Co4As2P2SeS3 [P1, No. 1] / HSE06 / volume per atom: 14.0 A^3/atom
CsNO3 [Pmmn, No. 59], (100)-plane biaxial strain: -1% / PET-MAD-S 1.6 (machine-learned potential) / volume per atom: 17.3 A^3/atom [experiment: unstrained CsNO3 (P31): volume 18.00 Å³/atom (diffraction)]